{"compound": "SrMg2Y", "space_group": "P4/mmm", "method": "WC+SOC", "density of states within about 0.2 eV of the Fermi energy [states/eV per atom]": 1.060, "mean Fermi speed [10⁵ m/s]": 2.618}
{"compound": "B2 iron monosilicide", "system": "+1% biaxial strain in the (111) plane", "method": "PET-MAD-S 1.6 (machine-learned potential)", "lowest zone-center optical phonon frequency (negative if imaginary) [cm⁻¹]": 324.3}
{"compound": "Mg2ZnN2", "space_group": "I4/mmm", "system": "at 12 GPa", "method": "r²SCAN", "cell length a [Å]": 3.022, "c lattice constant [Å]": 11.93, "ρ [g/cm³]": 4.330, "average nearest-neighbor distance [Å]": 1.929, "smallest first-neighbour distance of zinc [Å]": 1.807, "longest Zn bond length in the first coordination shell [Å]": 1.807}
{"compound": "Be2Ge2PBiAs2", "space_group": "C2", "method": "HSE06", "volume [Å³/atom]": 20.8}
{"compound": "BiSb3S4Te2", "space_group": "Cm", "system": "+2% uniaxial strain along [010]", "method": "HSE06+D3(BJ)", "theoretical band gap [eV]": 0.92}
{"compound": "sodium hexafluoroarsenate(V) (NaAsF6)", "space_group": "R-3", "method": "GGA-PBEsol", "theoretical band gap [eV]": 5.33}
{"compound": "Ga2Al2As3Bi", "space_group": "Fmm2", "method": "GGA-PBEsol", "formation energy [eV per atom]": -0.23}
{"compound": "Heusler Co2MnGa", "space_group": "Fm-3m", "system": "+1.6% uniaxial strain along [110], other dimensions held", "method": "optB86b-vdW", "net magnetic moment μ [Bohr magnetons per atom]": 1.02, "expt.": "unstrained Co2MnGa (Fm-3m): saturation moment per atom 1.02 μB"}
{"compound": "ZnMoN2", "space_group": "P63/mmc", "system": "-1.5% biaxial strain in the (10-10) plane", "method": "HSE06", "theoretical band gap [eV]": 1.03}
{"compound": "BaO3", "space_group": "Aea2", "system": "at 10 GPa", "method": "MACE-MPA-0 (machine-learned potential)", "remark": "doubtful: it relaxed to a cell whose proportions differ from the given one's by over 8%", "volume [Å³/atom]": 15.4}
{"compound": "indium(II) telluride (InTe)", "space_group": "Fm-3m", "system": "+1.5% shear strain between [001] and [110]", "method": "SevenNet-l3i5 (machine-learned potential)", "lowest zone-center optical phonon frequency (negative if imaginary) [cm⁻¹]": 86.59}
{"compound": "CoPtSi", "space_group": "F-43m", "method": "GGA-PBEsol", "incompressibility [GPa]": 222}
{"compound": "BaPd3Au2", "space_group": "P6/mmm", "method": "GGA-PBEsol", "in-plane ρλ product [10⁻¹⁶ Ω m²]": 21.68, "ρλ product along [001] [10⁻¹⁶ Ω m²]": 13.11, "VRH Poisson's ratio": 0.320, "longitudinal sound velocity vl (polycrystalline) [km s⁻¹]": 3.880, "transverse sound velocity vt of the polycrystalline aggregate [km s⁻¹]": 1.995, "Debye temperature (elastic) [K]": 245.8}
{"compound": "VRu2Ga", "space_group": "Fm-3m", "method": "r²SCAN", "formation energy [eV per atom]": -0.56}
{"compound": "V4Pt", "space_group": "R-3m", "method": "GGA-PBEsol", "remark": "without LO-TO splitting", "highest Γ-point phonon frequency [cm⁻¹]": 313}
{"compound": "Cd3GeI8", "space_group": "R-3m", "system": "+1% biaxial strain in the (0001) plane, other dimensions held", "method": "r2SCAN+rVV10", "average nearest-neighbor distance [Å]": 3.006, "smallest first-neighbour distance of cadmium [Å]": 2.999, "longest Cd bond length in the first coordination shell [Å]": 3.009}
{"compound": "Cd2Ag3", "space_group": "Immm", "system": "-4.5% uniaxial strain along [001], other dimensions held", "method": "vdW-DF3-opt1", "theoretical band gap [eV]": 0.00}
{"compound": "CuAl4", "space_group": "R-3m", "method": "GGA-PBEsol", "density of states within about 0.2 eV of the Fermi energy [states/eV per atom]": 0.383}
{"compound": "Fe9Sn2Si", "space_group": "Immm", "method": "MACE-MPA-0 (machine-learned potential)", "G_VRH [GPa]": 58.28, "Young's modulus E in the Hill approximation [GPa]": 156.9, "max. Γ phonon freq. (computed cell) [cm⁻¹]": 344.6, "Fe3Sn–Fe3Si mixing energy (Fm-3m endmembers as reference) [meV per atom]": 1.857, "VRH Poisson's ratio": 0.346, "longitudinal sound velocity vl (polycrystalline) [km s⁻¹]": 5.478}
{"compound": "MnP-type nickel monosilicide", "space_group": "Pnma", "system": "-3% uniaxial strain along [001]", "method": "r²SCAN", "cell length a [Å]": 5.120, "lattice constant b [Å]": 3.406, "c lattice constant [Å]": 5.392, "ρ [g/cm³]": 6.130, "average nearest-neighbor distance [Å]": 2.260, "smallest first-neighbour distance of nickel [Å]": 2.260, "expt.": "NiSi (Pnma): a = 5.186, b = 3.331, c = 5.625 Å (powder X-ray diffraction, on the paper's own axes); unstrained NiSi (B31 (MnP type), Pnma): density 5.86 g/cm³"}
{"compound": "rhodium aluminide (RhAl)", "space_group": "R-3m", "method": "r²SCAN", "incompressibility [GPa]": 217}
{"compound": "La2Hf2O7", "space_group": "C2/m", "method": "GGA-PBEsol", "directionally averaged long-wavelength refractive index": 1.934}
{"compound": "Ta2Mo", "space_group": "P4/nmm", "method": "r²SCAN", "remark": "without LO-TO splitting", "highest Γ-point phonon frequency [cm⁻¹]": 245}
{"compound": "IrCoGe4", "space_group": "P4/mmm", "method": "vdW-DF3-opt2", "theoretical band gap [eV]": 0.00}